First-principles data

Q: What does HISS give for Sr8RuIr3 (Pm-3m) (+1% uniaxial strain along [111])?
A: The V/N is 31.7 A^3/atom.

Q: What does GGA-PBEsol give for In2Sc3P2N3 (C2/m)?
A: The V/N is 15.3 A^3/atom.

Task: estimate the HSE06 hybrid DFT result for Cd3HgSTe3 (Pm) (at 6 GPa).
Answer: V/N 29.3 A^3/atom

In the lab, BaSb2O6 (P-31m) shows a volume of 15.59 Å³/atom (294 K, diffraction).
Q: What does HISS give for barium antimonate (C2/m)?
A: The V/N is 15.8 A^3/atom.

Q: What does PET-OMAD-S (machine-learned potential) give for CsNaCdTe2 (I-4m2)?
A: The V/N is 34.9 A^3/atom.

Q: What does r2SCAN+D4 give for KNaMg2As2 (P4mm)?
A: The V/N is 24.8 A^3/atom.

Q: What does GGA-PBEsol give for Li3CrMo2O6 (C2/m) (remark: not the ground state)?
A: The V/N is 8.8 A^3/atom.

Q: What does HSE06 hybrid DFT give for MoGaO3 (P2_1/m) (remark: not the ground state)?
A: The V/N is 12.7 A^3/atom.

Task: estimate the r2SCAN+SOC result for Nb4Ni4SiGe3 (I4mm).
Answer: V/N 14.1 A^3/atom

Task: estimate the r2SCAN meta-GGA result for PbMn2O6 (P-31m) (remark: not the ground state).
Answer: V/N 10.7 A^3/atom

Q: What does r2SCAN+rVV10 give for Zr3CoZn2 (P4/mmm) (remark: not the ground state; doubtful)?
A: The V/N is 17.3 A^3/atom.

Q: What does HSE03 give for Co2Ni2AsP (Imma)?
A: The V/N is 11.4 A^3/atom.

Task: estimate the GAM result for RbBaBi (P63/mmc).
Answer: V/N 47.0 A^3/atom

Q: What does r2SCAN meta-GGA give for Ru2IrZn6Pd3 (Cmmm)?
A: The V/N is 13.6 A^3/atom.

Measurements on unstrained LaGaO3 (R-3c) find a volume of 11.91 Å³/atom (diffraction).
Q: What does r2SCAN meta-GGA give for rhombohedral perovskite lanthanum gallate (biaxially strained by +1.2% in the (0001) plane)?
A: The V/N is 12.0 A^3/atom.

Q: What does PET-OMat-S (machine-learned potential) give for In4NAs3 (R3m)?
A: The V/N is 26.1 A^3/atom.